Simulation summary

B2AsSb (space group R3m), +1.6% biaxial strain in the (0001) plane by GLLB-SC → theoretical band gap 1.15 eV
Ba3P2O2Se6 (space group P-3m1), on the lattice of Ba3P2O2S6 by PBEsol → theoretical band gap 0.46 eV
AcF2I (space group P-3m1) by optB86b-vdW → theoretical band gap 4.32 eV
AgBiF4 (space group I4_1/amd), +2.4% biaxial strain in the (001) plane by MGGAC → theoretical band gap 3.65 eV
hafnium trisulfide (space group P2_1/m), +1.8% shear strain between [100] and [010] by r2SCAN+rVV10 → theoretical band gap 1.41 eV [experiment: unstrained HfS3 (ZrSe3 type, P21/m): optical gap = 2.8 eV (optical absorption)]
B3AlAsSb3 (space group P3m1) by HSE06 → theoretical band gap 0.00 eV
calcium telluride (space group P6_3/mmc) by DD-r2SCANH → theoretical band gap 2.87 eV [experiment: CaTe (Fm-3m): optical gap = 4.1 eV]
Mg3HfZrTiN6 (space group C2) by HSE06 → theoretical band gap 1.78 eV
Au2AgZn (space group P4/mmm), at 4 GPa by r2SCAN → theoretical band gap 0.00 eV
SrNbNO2 (space group P4mm) by DD-r2SCANH → theoretical band gap 3.41 eV [experiment: SrNbNO2 (perovskite, I4/mcm): band gap = 1.8 eV (powder, UV-vis diffuse reflectance spectroscopy)]
TaTiW3 (space group I4mm) by r2SCAN → theoretical band gap 0.00 eV
tellurium disulfide (space group R-3m) by HSE06 → theoretical band gap 0.78 eV
InGaAlP3 (space group P3m1), +1.5% biaxial strain in the (0001) plane, other dimensions held by HSE06 → theoretical band gap 1.84 eV
titanium tetrachloride (space group I-42m) by PBEsol0 → theoretical band gap 5.46 eV
Ag2Zn2AlGaTe6 (space group P1), at 1.5 GPa by HSE06 → theoretical band gap 1.22 eV
CdZn3Se2Te2 (space group Cm), +3.6% biaxial strain in the (001) plane, other dimensions held by PBEsol → theoretical band gap 0.35 eV
Ti3Sn (space group Pm-3m), -0.5% uniaxial strain along [111] by PBEsol+DMFT → theoretical band gap 0.00 eV
TiGeO4 (space group I-4m2), -3.6% biaxial strain in the (110) plane, other dimensions held by HSE06 → theoretical band gap 4.14 eV
CaPbTe2 (space group R-3m) by rMS-RPBEl → theoretical band gap 1.68 eV
ScInGa2N4 (space group R-3m) by sX-LDA → theoretical band gap 2.35 eV
VWP2 (space group P-3m1) by HSE06 → theoretical band gap 0.00 eV
barium fluoride (space group P-62m) by BLYP → theoretical band gap 6.38 eV [experiment: BaF2 (fluorite, Fm-3m): band gap = 10.59 eV (low temperature)]
Ba5SSe4 (space group Immm) by DD-PBE0 → theoretical band gap 3.31 eV
Zr5C2N3 (space group P-6m2) by HISS → theoretical band gap 0.00 eV